1. AlCuTi2 (#123): r2SCAN V/N 15 Å³ per atom
2. LuYLa2O6 (#156), P3m1 chemical order, 30% hetero-pairs: PBE relative energy vs. the P3m1 ordering with 20% heteroatomic pairs -4.719 meV/atom
3. BiSbSe2Te, 2D sheet: HSE06@PBE computed minimum direct band gap 1.794 eV
4. AlGaInP3 (#44), (001) in-plane biaxial strain of +3%: PBEsol computed minimum direct band gap 1.192 eV
5. Ga2TeSe (#160), (0001)-plane biaxial strain: -2.25%, cell clamped out of plane: PBE+D3(BJ) lowest zone-center optical phonon frequency (negative if imaginary) 50.05 cm^-1
6. GaIn4AsSb4 (#166): PET-OMat-S (machine-learned potential) V/N 27 Å³ per atom
7. ZrTe2, 2D sheet: MACE-MPA-0 (machine-learned potential) (remark: without LO-TO splitting) top zone-centre optical mode 210 cm^-1
8. Al3PN2 (#36), -4.5% uniaxial deformation along [001], cell otherwise fixed: PBE conduction-band effective mass 0.37 m0
9. CuAsF4 (#166), at the lattice parameters of CuSbF4: TPSS computed minimum direct band gap 0.782 eV
10. Ta2LuYO8 (#3), (010) in-plane biaxial strain of +2.4%: PBEsol average in-plane stress (σ_xx + σ_yy)/2 (tensile > 0) 7.468 GPa
11. Nb2CO (R-3m): PBEsol DOS within ~0.2 eV of E_F 0.301 states/eV per atom, average v_F 7.087 10⁵ m/s
12. PbSiAs2 (#160): r2SCAN+D3(BJ) heat of formation 0.1 eV/atom
13. Mo2S2SeTe (#156), (0001) in-plane biaxial strain of +3%: PBE+D3(BJ) lowest zone-center optical phonon frequency (negative if imaginary) 32.11 cm^-1
14. 4H-Ge (#194): GFN1-xTB (tight binding) G_VRH 30.66 GPa, Young's modulus (Voigt–Reuss–Hill average) 80.23 GPa, elastic tensor component C11 113.0 GPa, elastic tensor component C12 54.12 GPa, elastic tensor component C13 42.58 GPa, elastic tensor component C33 122.8 GPa [experiment: Ge (Fd-3m): shear modulus = 53.82 GPa (298 K, quasi-isotropic), Young's modulus = 130.3 GPa (298 K, quasi-isotropic)]
15. FeI3O9 (P63): SevenNet-0 (machine-learned potential) (remark: not the ground state) V/N 16 Å³ per atom
16. Ni8Ge3Si5 (#6): r2SCAN DOS within ~0.4 eV of E_F 0.272 states/eV per atom
17. BaMg2Pb2 (P4/nmm), +0.75% biaxial strain in the (001) plane: TPSS computed E_gap 0.0 eV
18. NbWTe4, 2D sheet: LDA DOS within ~0.2 eV of E_F 0.382 states/eV per atom
19. tetragonal HfSrO3: LDA (remark: doubtful: it includes the strain energy of another functional's geometry) heat of formation -3.7 eV/atom [experiment: HfSrO3 (monoclinic): formation enthalpy = -1827 kJ/mol]
20. ZrO2 (#137), (001) in-plane biaxial strain of -0.8%: LAK V/N 12 Å³ per atom [experiment: unstrained ZrO2 (P42/nmc): volume = 11.13 Å³/atom (diffraction)]
21. SnSiC2 (P-4m2), +1.6% biaxial strain in the (001) plane: PBE lowest zone-center optical phonon frequency (negative if imaginary) 231.7 cm^-1, direction-averaged optical dielectric constant 8.733, orientationally averaged refractive index in the long-wavelength limit 2.955
22. Mg2Hg2S3Se (#156): AM05 computed minimum direct band gap 0.492 eV
23. Cd2STe (#156): PBE+D3 V/N 30 Å³ per atom
24. ZrSSe (#156): rVV10 lowest zone-center optical phonon frequency (negative if imaginary) 105.8 cm^-1